LDA predicts that CdCa2Sb2 (No. 36) has a calculated minimum direct band gap of 0.593 eV.
PBEsol predicts that InHf3P (No. 63) has a volume of 20.2 A^3/atom.
HSE12s predicts that TaTlRa2O6 (No. 225) has an electron band mass of 0.35 mₑ.
LDA gives N substituting for As (next to 4 In) in In3Ga2As2Sb3 (R3m) (1 in 8) a calculated E_gap (HOMO-LUMO) of 0.000 eV.
vdW-DF2 predicts that PtRh2Fe (No. 119) has a net magnetic moment μ of 0.84 μB/atom.
r2SCAN gives the (11-20) surface of AgNiS2 (P63/mmc) (8.3 Å film) a workfunction of 5.17 eV.
evGW@r²SCAN predicts that strontium titanium oxide (No. 74) has a calculated largest Eg near the Fermi energy of 4.152 eV and a calculated E_gap (HOMO-LUMO) of 4.152 eV. In experiments on SrTiO3 (Pm-3m), the band gap is 3.2 eV (powder, photoelectrochemical photocurrent spectrum).
PBEsol predicts that the iridium diphosphide(010) surface (No. 14) (8.7 Å thin film) has a surface energy γ of 2.00 J/m^2.
optB88-vdW gives substitutional silicon on the boron site (Si_{B}) in LiTCB (No. 215) (1 in every 4 substituted) a cell spin magnetic moment of 0.994 μ_B and a maximum site-projected spin moment of 0.065 μ_B.
MACE-MPA-0 (machine-learned potential) predicts that AlAuS2 (No. 84) has an E_form of -0.69 eV atom⁻¹.
BEEF-vdW gives a neutral Au interstitial in HfAuAl (P63/mmc) (36-atom cell, from the pure elements) (remark: doubtful: it includes the strain energy of another functional's geometry) a formation energy of 3.59 eV.
r2SCAN gives a neutral interstitial hydrogen atom (H_{i}) in IrMgRbCl6 (No. 149) (27-atom supercell) (remark: doubtful: the result may have an error that comes from the set-up or the analysis) a maximum site-projected spin moment of 0.323 μ_B.
HSE06 predicts that a neutral gold-site vacancy (V_{Au}) in AlAuNiZr (No. 187) (32-atom supercell) has a density of electronic states g(E) within roughly 0.4 eV on either side of the Fermi level of 0.390 states/eV per atom.
PBEsol+DMFT gives CrSeI (P21/m) a calculated band gap of 0.97 eV.
PBEsol predicts that Fe6YSi6 (No. 191) has a density of electronic states g(E) within roughly 0.4 eV on either side of the Fermi level of 0.791 states/eV per atom, a spin polarization ratio near the Fermi energy of -48.63 %, a G_VRH of 113.3 GPa, an isotropic Young's modulus in the Voigt–Reuss–Hill (VRH) scheme of 286.4 GPa, an elastic constant C11 of 338.1 GPa and an elastic constant C12 of 146.7 GPa.
r2SCAN gives neutral iron on the platinum site (Fe_{Pt}) in Ni3Pt2Fe3 (No. 47) (32-atom supercell) a mean radial shift ⟨Δr⟩ of the defect's first neighbours (negative if inward) of -0.034 Å and a maximum host-atom displacement of 0.055 Å.